Simulation summary

1. UTaN3 (space group No. 62): HSE06 calculated min. direct gap 1.04 eV
2. Mo7Si15BAsO48 (space group No. 1): r²SCAN+U K0 106 GPa
3. NaThIr3Si3 (space group No. 129): r²SCAN+rVV10 formation enthalpy -0.91 eV per atom
4. NaLiMgGeSe4(100) slab (space group No. 82): r²SCAN+rVV10 γ_surf 0.56 J m-2
5. Gd2W4O15(010) slab (space group No. 14): r2SCAN γ_surf 0.58 J m-2
6. Ruddlesden-Popper Sr2TiO4: G0W0 with the Bethe-Salpeter equation (from r²SCAN) (remark: estimated for the indirect exciton, with the direct one at 3.87 eV) calculated G0W0+BSE optical gap 3.58 eV [experiment: band gap = 3.52 eV (powder, 295 K, diffuse reflectance)]
7. Ti2Ir2Au2Al (space group No. 139): a learned potential, on a structure that the potential relaxed and DFT didn't V_MLIP (MLIP-relaxed geometry, not DFT-relaxed) 15.11 Å^3/atom, ΔEf with both energy and relaxation from an ML potential instead of DFT -0.699 eV per atom, energy relative to competing phases from a machine-learning potential, on a geometry optimized with the potential but not with DFT 68 meV atom⁻¹
8. Co3NiAs12 (space group No. 148): r2SCAN formation enthalpy -0.25 eV per atom
9. LuY2AlO6 (space group No. 14): r2SCAN formation enthalpy -3.67 eV per atom
10. ZnBe2S3 (space group No. 36): r²SCAN+rVV10 average volume per atom 15.8 Å^3/atom
11. La2Si2O7 (space group P21/m), interstitial He: r2SCAN interstitial helium binding energy -0.37 eV, relaxation volume of one He interstitial 2.0 Å^3, Δμ_tot of the cell upon incorporation of a single He atom 0.00 Bohr magnetons
12. AgWO3 (space group Pm-3m): r²SCANh average volume per atom 11.7 Å^3/atom
13. KBa4Sr3Ir4Ta4O24 (space group No. 215): r2SCAN rigidity modulus 92 GPa, modulus of elasticity in tension 239 GPa
14. Ca8SnN2 (space group Immm): r²SCAN+rVV10 total magnetic moment per atom 0.00 μB per atom
15. InTa2WSe6 (space group No. 174): r2SCAN total magnetic moment per atom 0.00 μB per atom
16. Ba10(O2)(PO4)6 (space group No. 2): HSE06 calculated min. direct gap 4.55 eV
17. Y2O2(CO3) (space group No. 15), (11-2) facet: r2SCAN valence band maximum below the vacuum level 6.43 eV
18. Zr2GeSi3 (space group Amm2), (102) surface: the study of adsorption in HSE06+D4 (starting from r²SCAN's structures) (remark: on one of two sides that nearly tie) adsorption energy ΔE_N calculated with HSE06+D4 -1.13 eV, E_ads(H) − E_ads(N) (HSE06+D4) 0.45 eV
19. Li4Ga7Nb5O10 (space group P-6m2): r2SCAN theoretical density 6.07 g/cm3, energy above the convex hull of competing phases 46 meV atom⁻¹, atomization energy per atom 5.22 eV per atom, electronic density of states at the Fermi level N(EF) 0.12 per eV per atom
20. LiPr2TaO6 (space group P21/c), (011) surface: r2SCAN γ_surf 1.02 J m-2
21. RbNaTa2O6 (space group No. 123): an optimally tuned hybrid (PBE-based) tuned short-range exact-exchange mixing parameter 23.5 %, Wannier spread Ω of the orbital used for tuning 1.60 Å²
22. Cd27Be6Ga2S35 (space group No. 1): HSEsol calculated bandgap 0.82 eV
23. Ga2Ti43O22 (space group P3m1): r2SCAN weighted surface energy of the Wulff shape 0.55 J m-2, Wulff area fraction of the main facet family 84 %, equilibrium crystal shape (ECS) flatness 9.54, particle elongation (Gibbs–Wulff construction) 1, degree of sphericity of the equilibrium crystal habit 0.45
24. TiMo2In2C2 (space group P63/mmc): PBEsol formation enthalpy -0.36 eV per atom
25. InGa3Sb4 (space group No. 31): HSE06 calculated min. direct gap 0.55 eV, calculated energy gap including spin-orbit interaction 0.31 eV, theoretical density 5.55 g/cm3, energy above the convex hull of competing phases 18 meV atom⁻¹ [experiment: Ga0.75In0.25Sb (alloy, F-43m): band gap = 0.5 eV (polycrystal, 300 K, electrical and optical)]
26. Y5Tl2B8 (space group No. 166): r²SCAN+rVV10 average volume per atom 14.8 Å^3/atom
27. Nd6Dy9H4O15F11 (space group Cm): r2SCAN rigidity modulus 67 GPa, modulus of elasticity in tension 174 GPa
28. Ru2Ta3O10 (space group No. 136): r2SCAN average volume per atom 11.3 Å^3/atom
29. V2Ni7 (space group No. 12): r2SCAN K0 238 GPa
30. K6MgTa2(PO4)6 (space group P3): HSE06 calculated bandgap 5.34 eV
31. CsCuHfSe2S (space group No. 63): HSE06 calculated min. direct gap 1.38 eV, calculated energy gap including spin-orbit interaction 1.36 eV
32. Pt2As (space group No. 189): r2SCAN formation enthalpy -0.07 eV per atom